compound  space group  system  method  remark  result  measured
HgZnSnTe$_4$  No. 113  temperature: 300  derived from AMSET without the carriers' screening of phonons (r²SCAN's bands fitted to HSE06's, with spin-orbit coupling), and from the phonons' Boltzmann equation (r²SCAN+rVV10)  -  maximum n-type thermoelectric figure of merit at 600 K (κ$_L$ scaled from 300 K) 1.10  -
NiV2O6  C2/m  -  r²SCAN+U  -  theoretical density 4.29 g/cm^3; E$_{hull}$ (compound itself excluded from the hull) 11 meV per atom  -
(1 0 2) CaAg$_2$Si$_2$ surface  No. 129  -  r2SCAN  -  surface energy σ 0.8 J m⁻²  -
CuAmO$_2$  No. 166  -  r²SCAN+U  -  volume 17 Å3/atom  -
baddeleyite-type NbON  -  -  r2SCAN  -  high-frequency dielectric constant ε$_∞$ (r2SCAN) 9.41  -
Mg$_2$Rh$_2$B  No. 64  -  r2SCAN  -  calculated electronic band gap 0.0 eV  -
Ti3O5  Cmc21  -  r²SCAN+U  -  calculated smallest direct gap 0.83 eV  Ti3O5 (C2/m): band gap 0.3 eV (single crystal, 295 K, onset of optical conductivity from polarized reflectivity)
(0 1 0) TlNbSe$_3$ surface  No. 36  -  r²SCAN+rVV10  -  work function φ 5.2 eV  -
LaRu3C  Pm-3m  (110) surface  r²SCAN+rVV10  -  work function φ 3.1 eV  -
BiSb3Te6  R-3m  temperature: 600, bands: hse06, carriers: holes, doping: 19  phonons at Γ and the response to a field (r²SCAN+rVV10)  -  AMSET input static dielectric constant ε$_0$ 129.7; effective polar phonon frequency in energy units 17 meV  -
K$_4$Pr$_2$TeSe$_2$S$_4$  No. 3  gap: HSE06, wavelength: 589, thickness: 500  r²SCAN with independent particles and HSE06's gap  -  spread in the absorption edge across light polarizations 0.12 eV; α(589 nm) 0.01 per μm; maximum theoretical power conversion efficiency (PCE) of a solar absorber layer 500 nm thick 9.5 %; IPA optical dielectric constant 5.53  -
Cs$_4$Hg$_3$ZnGa$_4$Te$_{12}$  No. 15  temperature: 300  Boltzmann equation in r²SCAN  -  directionally averaged lattice thermal conductivity κ$_L$ at 300 K from the r2SCAN phonon BTE 0.32 W m-1 K-1; minimum principal component of κ$_{ph}$(300 K) from the BTE at the r²SCAN level 0.18 W m-1 K-1; κ$_L$,max/κ$_L$,min at 300 K (r2SCAN, BTE) 2.14; mean phonon Γ/ω (r2SCAN, 300 K) 4.6 %; wave-like tunneling fraction of the lattice thermal conductivity at 300 K calculated with r2SCAN 38 %  -
(01-12) Co$_3$RhSn$_3$Ge$_3$Te$_6$ surface  No. 148  spin polarization neglected  r2SCAN  may be polar  surface energy σ 0.9 J m⁻²  -
anatase-type SnO2  I41/amd  -  HSE06  -  calculated electronic band gap 3.4 eV  SnO2 (P42/mnm): band gap 3.6 eV (300 K, optical)
Y$_5$RhAu$_9$  No. 8  -  phonons alone in PBEsol, at 300 K  -  electron mean free path at 300 K 10.4 nm  -
Th$_3$Sb$_4$  No. 220  temperature: 300  r2SCAN  -  c-axis κ$_{lat}$ at 300 K from first-principles Boltzmann transport (r²SCAN) 2.81 W m-1 K-1  thermal conductivity 7.48 W/(m K)
CaO2  C2/c  -  r2SCAN  -  theoretical density 3.24 g/cm^3; E$_{hull}$ (compound itself excluded from the hull) -5 meV per atom; E$_{coh}$ per atom 4.74 eV per atom  CaO2 (I4/mmm): density 3.23 g/cm³
CsInWO4Br2  C2/m  temperature: 300  Boltzmann equation in r²SCAN  -  average frequency-normalised phonon linewidth at 300 K (Boltzmann transport, r2SCAN) 8.92 %  -
(10-17) NiSnO$_3$ surface  No. 148  -  r²SCAN+U  -  surface energy σ 1.2 J m⁻²  -
Al2VS4  P-3m1  temperature: 300  Boltzmann equation in r²SCAN+rVV10  without scattering by spins  r²SCAN+rVV10 κ$_l$,avg at T = 300 K 22.3 W m-1 K-1; minimum principal component of κ$_{ph}$(300 K) from the BTE at the r²SCAN level 2.39 W m-1 K-1; κ$_L$,max/κ$_L$,min at 300 K (r2SCAN, BTE) 13.50  -
Cs$_3$Hf$_3$Ge$_3$TaO$_{16}$  No. 160  -  r²SCANh  -  E$_f$ -2.8 eV per atom  -
LiMgGa$_2$AlTe$_4$  No. 14  -  r²SCAN+rVV10 with independent particles and HSE06's gap, at long wavelengths  -  static birefringence Δn (IPA) 0.149; static refractive index in the independent-particle approximation 2.76  -
Mg$_2$PtHg  No. 225  -  phonons alone in r²SCAN, at 300 K  -  electron λ$_{mfp}$ (300 K, r2SCAN) 11.3 nm  -
ottemannite Sn$_2$S$_3$  -  -  HSE06+D3  -  calculated smallest direct gap 1.11 eV; calculated band gap with SOC 1.05 eV; theoretical density 4.97 g/cm^3; E$_{hull}$ (compound itself excluded from the hull) 2 meV per atom  band gap 1.09 eV, density 4.806 g/cm³ (ottemannite, calculated from X-ray cell)
Cu$_2$BeSiS$_4$  No. 121  -  r2SCAN  -  κ$_L$ along a at 300 K (BTE, r2SCAN) 10.45 W m-1 K-1; lattice contribution to the thermal conductivity along b at 300 K (Boltzmann transport, r2SCAN meta-GGA) 10.45 W m-1 K-1; c-axis κ$_{lat}$ at 300 K from first-principles Boltzmann transport (r²SCAN) 9.19 W m-1 K-1; phonon mean free path at 50% cumulative lattice thermal conductivity at 300 K (BTE, r2SCAN) 124.9 nm; direction-averaged phonon thermal conductivity of the isotopically pure crystal at 300 K from the Boltzmann transport equation with r2SCAN 10.12 W m-1 K-1; Γ$_{4ph}$/Γ$_{total}$ of heat-carrying phonons at 300 K (r2SCAN, BTE) 11.4 %  -
(0 0 1) Mo$_5$GeB$_2$ surface  No. 140  -  r2SCAN  -  surface energy σ 2.4 J m⁻²  -
Li4ReO5  I4/m  -  r2SCAN  -  largest local moment 0.41 μB; magnetisation μ$_{0M}$ 0.00 T; magnitude of the spin polarization at the Fermi level 0.00 %; energetic preference for ferromagnetism over the lowest-lying alternative ordering -7 meV per magnetic atom  -
K$_5$Ba$_3$O$_3$  No. 129  -  r2SCAN  -  theoretical density 2.09 g/cm^3; E$_{hull}$ (compound itself excluded from the hull) 59 meV per atom; E$_{coh}$ per atom 3.16 eV per atom; DOS at E$_F$ 0.33 per eV per atom  -
Ag$_4$CuI$_5$  No. 2  -  r²SCAN+rVV10  -  magnetization M 0.0 Bohr magnetons per atom  -
Ta$_4$ReC$_4$  No. 87  -  r2SCAN  -  volume 12 Å3/atom  -
KAu  No. 225  -  HSE06  -  N$_v$*K* for holes (HSE06) 14.9; smallest principal hole effective mass (HSE06) 2.01 m0; HSE06-calculated hole mass m$_h$ along the highest-mass direction 2.01 m0; smallest HSE06-calculated vertical energy distance from the hole band to the next band near the VB edge 1.24 eV; assured HSE06 complexity factor for holes 12.1; assured DOS mass m$_d$* for holes from HSE06 10.41 m0  -
Tc5Si3  I4/mcm  (211) surface  PBEsol  -  work function φ 4.8 eV  -